## RbCsSc2S4 (space group P-6m2)
HSE06 results
calculated minimum direct energy gap: 3.638 eV

## Mg2Hg2ZnSe5 (space group R3m)
HSE06 results
calculated minimum direct energy gap: 0.941 eV

## ZrTiNi2Si2 (space group R3m), on the lattice of ZrTiPt2Si2
HSE06 results
calculated minimum direct energy gap: 1.372 eV
polycrystalline shear modulus in the Voigt-Reuss-Hill approximation: 63.20 GPa
VRH Young's modulus: 148.1 GPa
stiffness matrix element C11: 165.8 GPa
stiffness matrix element C12: 31.34 GPa
stiffness matrix element C13: 30.11 GPa

## CaMnSb2 (space group P4/nmm), +3% biaxial strain in the (001) plane
HSE06 results
remark: doubtful: the gap is so narrow that the bands may be crossed or inverted
calculated minimum direct energy gap: 0.592 eV

## C4H5N3Se5 (space group P-1)
r2SCAN+D3(BJ) results
calculated minimum direct energy gap: 1.371 eV

## BaSiO3 (space group R-3m)
BLYP results
calculated minimum direct energy gap: 2.940 eV

## C14H8N2 (space group P21), at 3 GPa
r2SCAN+rVV10 results
remark: doubtful: this method may have relaxed the cell to another structure than the given one
calculated minimum direct energy gap: 2.576 eV

## BiSb3S2Se2Te2 (space group Pm), uniaxial strain ∥ [100]: -1.2%
HSE06+D3 results
calculated minimum direct energy gap: 0.713 eV
ΔE vs. the undeformed cell: 0.823 meV atom⁻¹
σ_uniaxial (tensile > 0): -0.752 GPa

## CS2 (space group Pa-3), (001) biaxial strain, ε = +0.8%
LDA results
calculated minimum direct energy gap: 3.364 eV

## β-tridymite SiO2 (space group P63/mmc), under +3.6% shear between [1-100] and [0001]
DSH results
calculated minimum direct energy gap: 10.54 eV
observed: unstrained SiO2 (P42/mnm): optical gap = 8.75 eV (single crystal, 290 K, optical absorption threshold)

## CdAl2GeO6 (space group P-3m1)
HSE12s results
calculated minimum direct energy gap: 0.607 eV

## C5H8NO3PSe (space group P21/c)
r2SCAN+D3(BJ) results
calculated minimum direct energy gap: 2.335 eV

## Rn (space group Im-3m), at 3 GPa
HSE06+D3 results
calculated minimum direct energy gap: 5.733 eV

## InTlPt4Hf4Sb2 (space group I-4)
r²SCAN results
calculated minimum direct energy gap: 0.972 eV

## BaO (space group Pm-3m), on the lattice of SrO
WC results
calculated minimum direct energy gap: 1.537 eV
observed: unstrained BaO (NaCl type, Fm-3m): smallest direct gap = 3.98 eV (single crystal, 2 K, direct gap at X point)

## CdTl2CaF6 (space group P4/mmm), at 3 GPa
LDA results
calculated minimum direct energy gap: 3.916 eV

## GaIn4P5 (space group I-4), lattice fixed to that of In4GaAs5
PBEsol results
remark: doubtful: the gap is so narrow that the bands may be crossed or inverted
calculated minimum direct energy gap: 0.126 eV
observed: unstrained Ga0.2In0.8P (alloy, F-43m): band gap = 1.54 eV (single crystal, 300 K, direct, absorption)

## AgYSe2 (space group C2/m), lattice fixed to that of YAgS2
DD-RSH-CAM results
calculated minimum direct energy gap: 2.442 eV

## C6H2B2Cl2O4 (space group P-1), at 2 GPa
DD-RSH-CAM results
calculated minimum direct energy gap: 6.141 eV

## Mg2Si2SbPAs2 (space group P1)
PBEsol results
calculated minimum direct energy gap: 0.744 eV

## B6P3BiSb2 (space group P3m1)
HSE06 results
remark: doubtful
calculated minimum direct energy gap: 0.901 eV

## SnPb4S4Te (space group I4mm)
PBEsol results
calculated minimum direct energy gap: 0.429 eV

## Ca2Sb3AsP2 (space group P1), lattice fixed to that of Ba2Sb3AsP2
HSE06 results
calculated minimum direct energy gap: 0.746 eV

## Bi6S2Te7 (space group C2/m), (100) biaxial strain, ε∥ = -4.5%, ε⊥ = 0
GW (G0W0@r2SCAN) results
calculated minimum direct energy gap: 0.509 eV

## AuCsSe2 (space group P4/mbm), at 1.5 GPa
HSE06 results
calculated minimum direct energy gap: 2.146 eV
harmonic mean of the directional hole effective masses: 0.996 m_0

## HfCl4 (space group P2/c), (001) biaxial strain, ε = +2%
SCAN results
calculated minimum direct energy gap: 4.374 eV

## CaGeO3 wollastonite (space group P-1)
TASK results
calculated minimum direct energy gap: 5.765 eV

## GaIn3PAs3 (space group Cm), (001) biaxial strain, ε = -2%
evGW@r2SCAN results
calculated minimum direct energy gap: 0.739 eV

## Sn2HfSSe5 (space group P3m1), uniaxial strain ∥ [1-100]: -1.5%
B1WC results
calculated minimum direct energy gap: 1.787 eV

## SnCd2Se3S (space group Cm)
MN15-L results
calculated minimum direct energy gap: 1.819 eV

## Ga4In3AlP6Sb2 (space group Pm)
HSE06 results
calculated minimum direct energy gap: 0.437 eV

## wurtzite ZnSe (space group P63mc), ε = +3% along [11-20], all other strain components zero
r²SCAN results
calculated minimum direct energy gap: 1.763 eV
observed: unstrained ZnSe (wurtzite, P63mc): band gap = 2.79 eV (0 K)